WPtNi<sub>2</sub>Al<sub>4</sub> (space group R3m, no. 160) by DFT-LDA => density of states N(E) averaged over approximately E<sub>F</sub> ± 0.2 eV 0.551 states/eV per atom
Ta2Pd (space group I4/mcm), on the lattice of Ta2Ni by r2SCAN meta-GGA => ⟨d<sub>NN</sub>⟩ 2.569 Å, average distance from the Pd site to its 10 nearest neighbors 2.599 Å
CClN (space group Imm2) by r2SCAN+D3(BJ) => mean atomic volume 21.5 A^3/atom [measured: CClN (Pmmn): volume 21.63 Å³/atom (diffraction)]
ScBiTe<sub>3</sub> (space group P-1, no. 2) by SevenNet-l3i5 (machine-learned potential) => mean atomic volume 34.8 A^3/atom
NaGaCr2O8 (space group C2/m), +3.6% biaxial strain in the (100) plane by GGA-PBEsol => m<sub>e</sub>* 2.28 m₀
TlFeCl<sub>6</sub> (space group R-3, no. 148) by r2SCAN meta-GGA => mean atomic volume 23.8 A^3/atom
PS2 (space group C2/m) by HSE06+D3 => calculated smallest valence-to-conduction band gap at the same k-point 2.159 eV
NiCu<sub>6</sub> (space group C2/m, no. 12), -1.5% [010] uniaxial strain by HSE12 => density of states N(E) averaged over approximately E<sub>F</sub> ± 0.2 eV 0.262 states/eV per atom, elastic strain energy 0.806 meV/atom, uniaxial stress σ (positive in tension) -1.568 GPa
VPtTe<sub>4</sub> (space group P2/m, no. 10) by r2SCAN+D3(BJ) => formation energy from the elements -0.40 eV atom⁻¹
KRuO<sub>3</sub> (space group R-3, no. 148), +4.5% (0001) biaxial strain, out-of-plane dimension fixed by r2SCAN meta-GGA => average in-plane stress (tensile positive) 12.19 GPa
BaAu<sub>2</sub>HfSe<sub>4</sub> (space group I222, no. 23) by GGA-PBEsol => direction-averaged hole mass m<sub>h</sub> (harmonic mean) 0.482 m₀, shear modulus (VRH average) 7.29 GPa, Young's modulus (Voigt–Reuss–Hill average) 20.37 GPa, Poisson's ratio from the Hill-averaged bulk and shear moduli 0.397, polycrystalline longitudinal elastic wave velocity v<sub>l</sub> 2.340 km s⁻¹
MgNb<sub>5</sub>O<sub>12</sub> (space group C2, no. 5) by MACE-MPA-0 (machine-learned potential) => mean atomic volume 16.0 A^3/atom
Mn<sub>2</sub>FeAl<sub>2</sub>B<sub>2</sub> (space group Cmmm, no. 65) by GGA-PBEsol => mass per unit volume 5.940 g/cm³, ⟨d<sub>NN</sub>⟩ 2.104 Å, unit cell dimension a 2.865 Å, b-axis lattice constant 16.55 Å, cell length c 2.847 Å, average distance from the Fe site to its 8 nearest neighbors 2.429 Å
La<sub>2</sub>NBi (space group P4/nmm, no. 129) by GGA-PBEsol => calculated band gap E<sub>g</sub> 0.00 eV
YNi2Sb (space group P63/mmc) by MS0 => mean atomic volume 17.3 A^3/atom
YGaO<sub>3</sub> (space group R3c, no. 161) by mBJ => m<sub>e</sub>* 0.55 m₀
Ni<sub>5</sub>Ge (space group Cmme, no. 67), ↑↓↑↓ spin stacking of (110) planes by r2SCAN meta-GGA => mean atomic volume 10.9 A^3/atom
Pd<sub>6</sub>TeSe<sub>7</sub> (space group Cm, no. 8) by OFR2 => density of states N(E) averaged over approximately E<sub>F</sub> ± 0.4 eV 0.413 states/eV per atom
Ti<sub>5</sub>Ir (space group P4/mmm, no. 123) by HSE06 hybrid DFT => calculated band gap E<sub>g</sub> 0.00 eV
hexagonal Gd<sub>2</sub>O<sub>3</sub> (space group P-3m1, no. 164), under biaxial strain of +1% in the (10-10) plane by GGA-PBEsol => cell length c 5.893 Å, mass per unit volume 8.605 g/cm³, ⟨d<sub>NN</sub>⟩ 2.291 Å, smallest first-neighbour distance of oxygen 2.229 Å, longest O–neighbour distance in the first coordination sphere 2.617 Å, relative change in the (10-10) interplanar spacing -1.150 % [measured: unstrained Gd2O3 (cubic, Ia-3): density 7.618 g/cm³]
CrAu<sub>5</sub> (space group Cmmm, no. 65), -1.2% [010] uniaxial strain by TM => net spin moment 0.70 μB/atom
AuNi<sub>4</sub>In (space group P-6m2, no. 187) by SevenNet-l3i5 (machine-learned potential) => formation energy from the elements 0.06 eV atom⁻¹
Ga<sub>7</sub>P<sub>2</sub>As<sub>4</sub>Sb (space group R3m, no. 160) by HSE06 hybrid DFT (remark: doubtful: it includes the strain energy of another functional's geometry) => formation energy from the elements -0.41 eV atom⁻¹
K<sub>2</sub>Al<sub>2</sub>S<sub>3</sub>Te (space group C2, no. 5), in the Ag<sub>2</sub>Al<sub>2</sub>S<sub>3</sub>Te lattice by r2SCAN meta-GGA => direction-averaged hole mass m<sub>h</sub> (harmonic mean) 0.894 m₀
scheelite-type SrMoO<sub>4</sub> (space group I4<sub>1</sub>/a, no. 88), P = 12 GPa by vdW-DF2 => m<sub>e</sub>* 2.82 m₀
h-BN (space group P6<sub>3</sub>/mmc, no. 194), +0.5% [1-100] uniaxial strain by DFT-LDA => calculated smallest valence-to-conduction band gap at the same k-point 3.414 eV [measured: BN (hexagonal (layered), P63/mmc): smallest direct gap 6.42 eV (film, 300 K, photocurrent excitation spectroscopy)]
hexagonal Co$_{3}$Cu$_{2}$Ho (space group P6/mmm) by BEEF-vdW => mean atomic volume 14.5 A^3/atom
LiGeP (space group P63mc) by r2SCAN meta-GGA => direction-averaged hole mass m<sub>h</sub> (harmonic mean) 0.478 m₀
Ba<sub>4</sub>CuAuSi<sub>6</sub> (space group Fmm2, no. 42) by AM05 => density of states N(E) averaged over approximately E<sub>F</sub> ± 0.4 eV 0.375 states/eV per atom
PtAg<sub>3</sub> (space group P6<sub>3</sub>/mmc, no. 194), initial space group Cmcm by PET-OMAD-S (machine-learned potential) => bulk modulus 126 GPa
CaNb<sub>2</sub>O<sub>6</sub> (space group P4/mmm, no. 123) by WC (remark: doubtful: it includes the strain energy of another functional's geometry) => formation energy from the elements -2.88 eV atom⁻¹ [measured: CaNb2O6 (Pbcn): formation enthalpy -2675.2 kJ/mol (298 K)]
tetragonal rutile VO<sub>2</sub>, -2.4% [110] uniaxial strain by r2SCAN meta-GGA => mean atomic volume 9.6 A^3/atom [measured: unstrained VO2 (P42/mnm): volume 9.77 Å³/atom (diffraction)]